[PBE+D3(BJ)] TiHfS₄ (space group P3̄m1): volume = 19.9 Å³/atom
[PBEsol] PtRu₃ (space group Imm2): volume = 13.7 Å³/atom
[MACE-MPA-0 (machine-learned potential)] GaCd₂Tb (space group Fm3̄m): volume = 22.8 Å³/atom
[r2SCAN] Ti2Si3C5 (space group R3m), -0.8% uniaxial strain along [1-100]: volume = 11.4 Å³/atom
[PET-OMat-S (machine-learned potential)] Cd₆HfCa (space group P4/mmm): volume = 23.1 Å³/atom
[MACE-MPA-0+D3(BJ) (machine-learned potential)] Sr2HfZrO6 (space group P4/m): volume = 13.9 Å³/atom
[MACE-MPA-0 (machine-learned potential)] HfNb2TiO8 (space group Cmm2), -1.5% uniaxial strain along [001]: volume = 12.0 Å³/atom
[PBEsol] SnBaS₂ (space group P2₁/c), [010] axis strained uniaxially by -1%: volume = 27.9 Å³/atom; vs lab value: unstrained SnBaS2 (P21/c): volume = 28.57 Å³/atom (diffraction)
[rigid-ion Morse (force field)] alpha-quartz GeO₂ (space group P3₂21): volume = 16.6 Å³/atom; vs lab value: volume = 13.54 Å³/atom (298 K, diffraction)
[r2SCAN] Cu₆TaTi (space group Pmm2): volume = 12.9 Å³/atom
[LDA+U] Cd2SSe (space group P3m1): volume = 25.4 Å³/atom
[PET-OMat-S (machine-learned potential)] CuK₂F₄ (space group Fmmm) (remark: not the ground state): volume = 15.9 Å³/atom; vs lab value: CuK2F4 (I4/mmm): volume = 15.64 Å³/atom (diffraction)
[PBEsol] Ni₆PtCoSi₈ (space group Pm), at p = 10 GPa: volume = 11.6 Å³/atom
[rigid-ion Morse (force field)] cubic ZrCaO₃ (space group Pm3̄m): volume = 14.0 Å³/atom; vs lab value: volume = 12.99 Å³/atom (diffraction)
[PBE] GaZn₂Si (space group Fm3̄m): volume = 16.8 Å³/atom
[PBEsol] Y (space group P63/mmc), at 6 GPa: volume = 27.6 Å³/atom
[PET-OMat-S (machine-learned potential)] WP (space group P6̄m2): volume = 14.6 Å³/atom; vs lab value: WP (Pnma): volume = 14.39 Å³/atom (diffraction)
[PET-MAD-S 1.6 (machine-learned potential)] SnGeSb₄Se₈ (space group Cm): volume = 29.1 Å³/atom
[PBE] Pb₄SnGe₅ (space group I4̄m2): volume = 32.8 Å³/atom
[LDA] NaMoS3 (space group Pm-3m): volume = 20.2 Å³/atom
[PBEsol] SnS₂ (space group Fm3̄m): volume = 21.7 Å³/atom
[r2SCAN] TaP (space group I41md): volume = 15.8 Å³/atom
[PET-OMat-S (machine-learned potential)] CuPt-ordered InGaSb2 (space group R3m), at 1 GPa: volume = 32.5 Å³/atom
[WC] tetragonal TiPbO₃ (space group P4mm), (100) plane strained biaxially by +1.5%: volume = 12.7 Å³/atom; vs lab value: unstrained TiPbO3 (P4mm): volume = 12.66 Å³/atom (90 K, diffraction)